Crystal, Symmetry, System, experiment, Theory, Result
NaLiMnF4, P4_122, -, -, PBE+U, unit cell dimension a 6.367 Å; c-axis length 8.952 Å
Hf2NbTi3C6, C2/m, -3.6% (001) biaxial strain, -, DFT (r2SCAN), "near-Fermi-level density of states (DOS, window half-width ≈ 0.4 eV) 0.183 states/eV per atom; E_strain 61.03 meV/atom; ⟨σ∥⟩ (tension positive) -26.18 GPa"
PbSnO2, P4mm, -, -, PBE+D3(BJ), volume per atom 18.7 Å^3/atom
alpha-silver difluoride, -, -, volume = 13.59 Å³/atom (diffraction), DFT-LDA, volume per atom 12.8 Å^3/atom
hexagonal rhenium diboride, -, at a pressure of 4 GPa, -, LAK, "near-Fermi-level density of states (DOS, window half-width ≈ 0.2 eV) 0.199 states/eV per atom"
ilmenite-type silver bismuthate, -, +3.6% [0001] uniaxial strain, -, PET-OMat-S (machine-learned potential), E_strain 3.341 meV/atom; uniaxial tensile stress (negative in compression) 1.899 GPa
LiNO3 (lithium nitrate), R3m, -, -, GW (G₀W₀@PBEsol), calculated minimum direct band gap 6.241 eV
HgZnSSe, P3m1, -1.5% (0001) biaxial strain, -, Stillinger-Weber (force field), volume per atom 23.4 Å^3/atom